Calculated properties

Cd2SSe [P4/nmm], (100) surface, 4.0 Å film by LDA -> electron affinity 4.62 eV
Zr2Se3S [Cm], sheet, 2 layers by PBE0@PBE -> ionization potential 6.44 eV
trigonal Ta2NbVN4 [P3m1] by r2SCAN (remark: doubtful: it includes the strain energy of another functional's geometry) -> formation energy -1.22 eV/atom
SrNi2As2, (101) slab, thickness ≈ 8 Å, indices referred to the ordered cell, Sb substituted for the outermost As by PBEsol -> work function 4.45 eV
orthorhombic Zr6CN5 [Cmmm], O substituting for N (O(N)) (site 3 of 3), 10% O-doped by WC -> density of states within about 0.4 eV of the Fermi level 0.316 states/eV per atom
Sb2SSeTe, 2D form by PBEsol -> lattice constant a 4.035 Å, lattice constant b 6.984 Å, height between the outermost atoms 7.275 Å
cubic Cs2PdF6 [Fm-3m], Au substituting for Pd (Au(Pd)), on 1 of 4 sublattice sites by r2SCAN -> net spin moment of the cell 1 μB, largest spin moment on one atom 0.429 μB
trigonal PbCdSSe(11-20) surface [P3m1], slab thickness = 4.1 Å by r2SCAN -> electron affinity 4.30 eV
hexagonal samarium (Sm) [P63/mmc], (0001) surface, slab thickness = 6.1 Å by SevenNet-l3i5 (machine-learned potential) -> surface energy 0.37 J/m2
monoclinic SrTiGeO5 [P21/c], Ga substituting for Ge (Ga(Ge)), on 1 of 4 sublattice sites by PBEsol -> largest spin moment on one atom 0.197 μB
cubic VFe(110) surface [Pm-3m], slab thickness = 6.0 Å by r2SCAN (remark: doubtful) -> work function 4.55 eV
TiRuO4 [Cmmm], (010) surface, 10.0 Å film by revPBE -> density of states within about 0.2 eV of the Fermi level 0.498 states/eV per atom, spin polarisation near the Fermi level -23.19 %, largest spin moment on one atom 1.079 μB
orthorhombic PdNiGeSi [Pmn21] by PBE (remark: without LO-TO splitting) -> highest zone-center phonon 328 cm-1
SrRuO3 [I4/mcm] by r2SCAN -> magnetic moment 0.40 μB/atom [experimental value: SrRuO3 (orthorhombic perovskite, Pnma): saturation moment per atom 0.32 μB (single crystal, magnetization)]
trigonal CdHg2SeTe2(11-20) surface [P3m1], slab thickness = 9.2 Å by r2SCAN+rVV10 -> ionization potential 5.38 eV
monoclinic LuScSi2O7 [C2], F substituting for O (F(O)) (site 3 of 4), on 1 of 21 sublattice sites by revPBE (remark: doubtful: it includes the strain energy of another functional's geometry) -> substitution energy 2.31 eV
MnNiTe2 [P-3m1] by PBE -> magnetic moment 0.84 μB/atom
calcite lutetium orthoborate, Zn substitutional on B, 16.7% Zn by revPBE -> largest spin moment on one atom 0.176 μB
MgAgSb [F-43m], Ge substituting for Sb, 1 in 8 by r2SCAN (remark: doubtful) -> substitution energy 0.50 eV
GaAl4As5 [Imm2], (100) surface, 4.0 Å film by PET-OMat-S+D3(BJ) (machine-learned potential) -> surface energy 0.79 J/m2
tetragonal CrTiN2 [P4/mmm], O substituting for N (O(N)) (next to 2 Cr and 4 Ti), on 1 of 16 sublattice sites by PBE (remark: doubtful: the average over energy may be far from the value at the Fermi level itself, and can even change the other way) -> density of states within about 0.4 eV of the Fermi level 0.410 states/eV per atom, spin polarisation near the Fermi level 0.57 %
CoNi2Si6 [P-3m1], neutral Si vacancy (next to 4 Ni), 36-atom cell, from the pure elements by MACE-MPA-0 (machine-learned potential) -> formation energy 0.84 eV
LiPSe2 [Cc], I substituting for Se (2-fold site), under +2.4% of biaxial strain in the (100) plane (on the ordered crystal's own axes), 1 in 16 by PBE -> substitution energy 0.74 eV
alpha-quartz silica by PBE+D3 (remark: doubtful: it includes the strain energy of another functional's geometry) -> formation energy -2.75 eV/atom [experimental value: formation enthalpy -3.1463 eV/atom (low quartz (α), 298 K)]
orthorhombic ordered Ge0.25Si0.75(100) surface [Fmm2], H-capped slab of thickness 11.7 Å by PBEsol -> electron affinity 3.77 eV
monoclinic ordered Hf0.5TiZr1.5N2 [Cm] by PW91 -> formation energy -1.54 eV/atom
MoSTe, P substituting for S (P(S)) in a sheet, 14.3% P-doped by SCAN (remark: doubtful) -> electron affinity 4.17 eV
rhombohedral AuInTe2 [R3m] by PET-OMat-S (machine-learned potential) -> volume 34.9 Å³/atom
tetragonal barium manganese arsenide (BaMn2As2) [I4/mmm], La substituting for Ba (La(Ba)), on 1 of 5 sublattice sites by PBEsol (remark: doubtful) -> density of states within about 0.4 eV of the Fermi level 0.537 states/eV per atom
trigonal ordered MoSe1.5Te0.5 [P3m1], neutral Te self-interstitial (Te(i)), 24-atom supercell, referenced to the pure elements by PET-OMat-S+D3(BJ) (machine-learned potential) (remark: doubtful: the cells may differ in a second way, such as a distortion that only some of them made, so their differences needn't come from the stated change) -> formation energy 3.43 eV
rhombohedral Li2ReCl6 [R-3], 2D form, 1-layer by MACE-MPA-0+D3(BJ) (machine-learned potential) -> formation energy -1.32 eV/atom
orthorhombic ordered Sn0.5Ge0.5O2(010) surface [Cmmm], slab thickness = 13.1 Å by r2SCAN -> electron affinity 6.34 eV